Within MACE-MPA-0 (machine-learned potential), RbKAg8Te3Se3 [Pmm2] is found to have a formation energy of -0.33 eV/atom.
The (110) facet of ordered Ga0.5Al0.5N [P4/mmm] (16.6 Å thin film) was studied in HSE06@PBE, where its calculated smallest direct gap equals 2.644 eV.
Zn3AlGaO6 (zinc aluminum gallium oxide) [Pm] was studied in SevenNet-l3i5 (machine-learned potential), where its shear modulus (Hill average) equals 48.42 GPa, its Young's modulus (Hill average) equals 132.0 GPa, its highest zone-centre vibration of the computed cell equals 716.0 cm⁻¹ and its energy of mixing from Zn3Ga2O6 and Zn3Al2O6 in the R3m structure equals 1.329 meV/atom.
An atomically thin sheet of 2H-tantalum(IV) sulfide [P63/mmc] (1-layer-thick film) was studied in WC, where its work function equals 6.02 eV. In the lab, TaS2 (P63/mmc) shows a work function of 5.6 eV.
The (11-20) facet of Co-Ag-Al compound CoAgAl4 [R-3m] (8.3 Å thin film) was studied in AM05, where its work function equals 4.17 eV.
The (010) facet of ordered NbAs0.5P0.5 [Imm2] (3.4 Å thin film) was studied in GGA-PBE, where its electron affinity equals 4.78 eV.
The (110) facet of chalcopyrite copper gallium ditelluride [I-42d] (8.6 Å thin film) was studied in r²SCAN, where its calculated band gap equals 1.08 eV. Experiment gives bulk CuGaTe2 (chalcopyrite, I-42d) a band gap of 1.18 eV.
Sn3PtS3Se3Te2 [Pm] was studied in GGA-PBEsol, where its mean distance from Pt to its 6 nearest neighbours equals 2.445 Å and its mean distance from Sn to its 6 nearest neighbours equals 2.754 Å.
The (100) surface of AgCu2Sn [Pmn21] (4.4 Å film) was studied in r²SCAN (remark: doubtful: it includes the strain energy of another functional's geometry), where its surface energy equals 0.80 J/m2.
Within GGA-PBE, Mg2GeSiN4 [Pc] is found to have a lattice constant a of 5.129 Å, a lattice constant b of 6.591 Å and a lattice constant c of 5.425 Å.
Within GGA-PBEsol, Sb incorporated on the Si sublattice (Sb_Si) (next to 5 Pd and 4 Pt) in Pt2Pd4Si3 (platinum palladium silicide) [Amm2] (8.33% Sb doping) is found to have a density of states within about 0.4 eV of the Fermi level of 0.179 states/eV per atom.
The (110) facet of cubic boron monoarsenide [F-43m] (6.8 Å thin film) was studied in GGA-PBEsol, where its calculated band gap equals 0.36 eV. As measured, BAs (cubic, F-43m) has a band gap of 2.1 eV (single crystal, (110) face, approximate, interior of cleaved surface, p-type, possible tip-induced band bending, scanning tunnelling spectroscopy).
the Ti-Nb-Al compound Ti2NbAl8 [Cm] was studied in PET-OMat-S (machine-learned potential), where its formation energy equals -0.35 eV/atom.
Within r²SCAN, a (111) film of Mg3Sc (about 8 Å thick, with Pt for the outermost Mg) is found to have a work function of 3.62 eV.
The (10-10) facet of MoCrC2 (molybdenum chromium carbide) [P-3m1] (4.9 Å thin film) was studied in GGA-PBEsol (remark: doubtful), where its work function equals 4.65 eV.
Within rev-vdW-DF2, an atomically thin sheet of MoSSe [P-3m1] (2 ML) is found to have a calculated band gap of 1.20 eV. Experimentally, MoSSe (P3m1) has an optical gap of 1.78 eV (film, 1 layer, 0 K, photoluminescence of the neutral exciton).
Within GGA-PBEsol, the (100) facet of TiNiSi2 (titanium nickel silicide) [Pmmn] (7.7 Å thin film) is found to have a mean distance to the nearest neighbour of 2.330 Å, a distance between the film's outermost nuclei of 6.120 Å and a shortest distance between two atoms of 2.241 Å.
Ba2OI2 [Ibam] was studied in HSE06@PBE, where its calculated widest gap near the Fermi level equals 4.321 eV and its calculated gap between filled and empty levels equals 4.321 eV.
Within MACE-MPA-0+D3(BJ) (machine-learned potential), Sb4AsTe4Br [Cm] is found to have a formation energy of -0.17 eV/atom.
NaNCO [R3m] was studied in HSE, where its calculated widest gap near the Fermi level equals 6.056 eV and its calculated gap between filled and empty levels equals 6.056 eV.
The (010) facet of Ti-Nb-Mo compound TiNbMo2 [Imm2] (6.6 Å thin film) was studied in DFT-LDA, where its work function equals 4.35 eV.
A neutral Ta vacancy defect (Vac_Ta) in alpha-ditantalum carbide [P-3m1] (supercell size: 27 atoms, chemical potential limit: C-rich) was studied in optB88-vdW (remark: doubtful: it includes the strain energy of another functional's geometry), where its formation energy equals 3.81 eV.
Within PET-OMat-S (machine-learned potential), the (110) facet of bcc elemental iron [Im-3m] (6.0 Å thin film) is found to have a surface energy of 2.59 J/m2. In the lab, Fe (Im-3m) shows a mean surface energy of 2 J/m² (rounded value).
Within GGA-PBE, InGaAl2P4 (indium gallium aluminum phosphide) [Cm] is found to have a volume of 22.1 Å³/atom.